Crystal  Space group  System  Theory  Remark  Calculated VBM–CBM gap [eV]  measured
InAlBP3  P3m1  -  HSE06  -  0.89  -
BaPdCuGa  R3m  +1.5% biaxial strain in the (0001) plane  r2SCAN+SOC  -  0.00  -
Rb2CdF2I2  I4/mmm  -1% biaxial strain in the (001) plane  CAM-B3LYP  -  6.40  -
kesterite Cu2CdGeSe4  -  -  HSE06  -  1.00  Cu2CdGeSe4 (tetragonal stannite, I-42m): band gap = 1.2 eV (single crystal, 300 K, optical absorption)
HgO2  Pa-3  -  HSE06  doubtful  0.88  -
zinc-blende InP  F-43m  -  DD-RSH-CAM  -  1.30  band gap = 1.35 eV (cubic (-43m))
TiSi2-type TiGe2  -  -1% biaxial strain in the (100) plane  HSE06  -  0.00  unstrained TiGe2 (Fddd): band gap = 0 eV (metallic, no gap)
TiIr5P  P4/mmm  -  HSE06  -  0.00  -
MgNi2Al  P4/mmm  -  mBEEF  -  0.00  -
Ge3Si5  R3m  +0.8% uniaxial strain along [0001]  HSE12s  -  0.92  -
ZnP2  Pna21  -  DSH  -  2.23  ZnP2 (P41212): band gap = 2.21 eV (optical spectra)
LuInV2O8  I-4  -  HSE06  -  3.58  -